{"formula": "Ni3Ti2ZrSi3", "sg": "P3m1", "case": "ε_biax = -1.5% in the (0001) plane", "xc": "HSE06", "theoretical smallest direct gap [eV]": 1.391}
{"formula": "ZrS2", "sg": "R-3m", "case": "at 1 GPa", "xc": "rev-vdW-DF2", "theoretical band gap [eV]": 0.55, "expt.": "ZrS2 (1T, P-3m1) at ambient pressure: band gap 1.7 eV"}
{"formula": "M'-YTaO4", "sg": "P2/c", "case": "+1.5% shear strain between [010] and [100]", "xc": "HSE06", "theoretical smallest direct gap [eV]": 6.144, "energy relative to the unstrained cell [meV/atom]": 0.637, "shear stress [GPa]": 1.108, "expt.": "unstrained YTaO4 (C2/c): band gap 5.0 eV (transmittance)"}
{"formula": "GaZr2N", "sg": "C2/m", "xc": "TM", "density of states within about 0.4 eV of the Fermi level [states/eV per atom]": 0.371}
{"formula": "GeC", "sg": "R-3m", "case": "ε_biax = -1.5% in the (0001) plane, all other strains zero", "xc": "PBEsol+D3(BJ)", "energy relative to the unstrained cell [meV/atom]": 9.391, "mean in-plane stress, positive in tension [GPa]": -7.775}
{"formula": "ordered In0.5Ga0.25Al0.25As0.75P0.25", "sg": "Cm", "case": "ε_biax = +2% in the (001) plane", "xc": "HSE06", "theoretical smallest direct gap [eV]": 1.117, "energy relative to the unstrained cell [meV/atom]": 7.380, "mean in-plane stress, positive in tension [GPa]": 2.331}
{"formula": "NbHf2CN2", "sg": "I4mm", "xc": "PBEsol", "resistivity times mean free path, ρλ (in the basal plane) [10⁻¹⁶ Ω m²]": 6.877, "resistivity times mean free path, ρλ (along c) [10⁻¹⁶ Ω m²]": 21.76, "Poisson's ratio (Hill average)": 0.241, "longitudinal speed of sound in a polycrystal [km/s]": 6.605, "transverse speed of sound in a polycrystal [km/s]": 3.857, "elastic Debye temperature [K]": 566.4}
{"formula": "Zn3SiGe2P6", "sg": "C2", "xc": "vdW-DF-C09", "remark": "doubtful: it includes the strain energy of another functional's geometry", "formation energy [eV/atom]": -0.18}
{"formula": "ZrZn6O8", "sg": "Fm-3m", "xc": "r2SCAN", "lattice constant a [Å]": 8.631, "density [g/cm³]": 6.318, "mean distance to the nearest neighbour [Å]": 2.121}
{"formula": "NaNiO2", "sg": "P21/c", "case": "+3% shear strain between [100] and [010]", "xc": "PBEsol", "theoretical band gap [eV]": 0.00}
{"formula": "Ba2Br5", "sg": "Ibam", "case": "ε_biax = -1.5% in the (001) plane", "xc": "r2SCAN", "remark": "without LO-TO splitting", "highest zone-center phonon [cm-1]": 148}
{"formula": "LaAl4", "sg": "I4/mmm", "xc": "MS1", "formation energy [eV/atom]": -0.21, "expt.": "LaAl4 (β'): formation enthalpy -176 kJ/mol"}
{"formula": "ZnAgHf4N2", "sg": "P-6m2", "xc": "PET-MAD-S 1.6 (machine-learned potential)", "remark": "without LO-TO splitting", "highest zone-center phonon [cm-1]": 526}
{"formula": "Zn2GeSiAs4", "sg": "I-4", "xc": "mBEEF", "theoretical band gap [eV]": 1.10}
{"formula": "SnSr3O4", "sg": "Amm2", "xc": "N12-SX", "theoretical band gap [eV]": 2.95}
{"formula": "V5Pd", "sg": "Cmmm", "xc": "r2SCAN+rVV10", "volume [Å³/atom]": 13.3}